Crystal  Space group  Case  Theory  Remark  Result  expt.
MoPd3Pt3  P63/m  -  r²SCAN  -  enthalpy of formation -0.20 eV/atom  -
Cu₂YTe₃  #12  (010) facet  r²SCAN+rVV10  -  γ_surf 0.42 J m⁻²  -
WSrBa₂O₆  #12  -  r²SCAN+rVV10  -  average volume per atom 15.7 Å³/atom  -
NaSbTe2  R-3m  -  r²SCAN  -  density ρ 5.23 g/cm^3; ΔE vs. competing phases -26 meV per atom; cohesive energy Ec 2.58 eV/atom  NaSbTe2 (cubic, Fm-3m): density 5.24 g/cm³ (calculated from lattice parameters; quenched, metastable)
Sc₅Te₃  #193  (101̄1) facet  r²SCAN  -  γ_surf 0.77 J m⁻²  -
Cd₂TeI₃  #14  -  HSE06  -  computed band gap Eg 2.74 eV  -
In₂Pd₄Mg₃  #166  -  r²SCAN+rVV10  -  average volume per atom 17.4 Å³/atom  -
cinnabar (HgS)  #154  substitutional copper on the mercury site (Cu_Hg)  the study of a defect (r²SCAN+rVV10, along one configuration coordinate)  -  FWHM of the defect emission band at 300 K 0.31 eV; Huang–Rhys parameter S of the defect center 18.0  -
BaNi₂As₂O₈  #148  (0001) facet  HSE06, as a correction to r²SCAN+U+rVV10  -  ionisation potential at the HSE06 level 5.92 eV; hybrid-functional (HSE06) electron affinity at the most stable facet 1.01 eV  -
Ti16Ge24Si8F  P1  no spin  r²SCAN  -  density ρ 6.05 g/cm^3; cohesive energy Ec 4.62 eV/atom; density of states at the Fermi level 0.32 per eV per atom  -
RuCd₈Hg₃Se₁₂  #1  -  r²SCAN+rVV10  -  density ρ 6.24 g/cm^3; ΔE vs. competing phases 127 meV per atom; cohesive energy Ec 2.63 eV/atom  -
Al₈In₂₃YP₃₂  #111  -  r²SCANh  -  computed fundamental gap including spin–orbit effects 2.23 eV; density ρ 4.20 g/cm^3; ΔE vs. competing phases 37 meV per atom  -
chalcopyrite GaCuS₂  -  -  DD-RSH-CAM  -  computed DD-RSH-CAM band gap 2.97 eV  band gap 2.43 eV (chalcopyrite)
La₁₀S₁₉  #86  -  HSE06  -  computed smallest direct band-gap energy Eg,dir 1.37 eV; computed fundamental gap including spin–orbit effects 1.37 eV  -
Mo3Zn3N  Fd-3m  interstitial Cl  r²SCAN  with one N atom pushed out of its site, with the framework broken  binding energy for single-Cl insertion -4.38 eV  -
Ag3NSeO3  R3c  -  HSE06  or more  minimum vertical separation between the two lowest conduction bands near the CBM (HSE06) 3 eV  -
Sm₃NS₃  #62  (101) facet  r²SCAN  -  γ_surf 0.64 J m⁻²  -
TiTbP  #129  -  r²SCAN  4f moments left out  net spin moment 0.16 μB per atom  -
ilmenite-type SnCaO₃  -  (0001) facet  r²SCAN  -  γ_surf 0.93 J m⁻²  -
V₄AgO₁₀  #8  (001) facet  r²SCAN  -  γ_surf 0.22 J m⁻²  -
Ga2Si2O7  C2/c  -  r²SCAN  -  weighted surface energy of the Wulff shape 0.95 J m⁻²; area fraction of the dominant facet family in the Wulff shape 60 %; ECS flatness 1.47; elongation of the Wulff shape 1.1; energy of formation of a 5 nm nanocrystal -2.475 eV/atom  -
CaCu5-type Pt₅Sr  -  (112̄0) facet  r²SCAN  -  γ_surf 1.66 J m⁻²  -
spinel Cr₂MgS₄  -  -  HSE06  -  computed smallest direct band-gap energy Eg,dir 2.86 eV  -
MgSr₂Ge₂O₇  #113  -  HSE06  -  computed smallest direct band-gap energy Eg,dir 5.58 eV; computed fundamental gap including spin–orbit effects 5.48 eV  -
SnTe2  P-3m1  -  rev-vdW-DF2  -  net spin moment 0.00 μB per atom  -
NbRh2  Cmmm  -  r²SCAN  -  net spin moment 0.00 μB per atom  -
W₂InAgO₈  #13  -  r²SCAN  -  average volume per atom 12.6 Å³/atom  volume 12.95 Å³/atom (diffraction)
Pr4Mg3Ru2  P2/m  -  r²SCAN  4f moments left out; the magnetic order is undecided  maximum magnetic moment on an individual atom 0.15 μ_B; magnetization 0.02 T; absolute spin polarisation at the Fermi level 3 %; E(lowest non-FM order) − E(FM) -1 meV per magnetic atom  -
Ba₂NbO₉P₂F  #4  -  HSE06  -  computed smallest direct band-gap energy Eg,dir 4.83 eV  -
ZrCu₂Sr₂Se₅  #12  -  r²SCAN+rVV10  -  K0 56 GPa  -
CoNa₂GeO₄  #7  -  r²SCAN+U  the magnetic order is undecided  net spin moment 0.38 μB per atom  -
RuMgLa  #64  -  r²SCAN  -  K0 53 GPa  -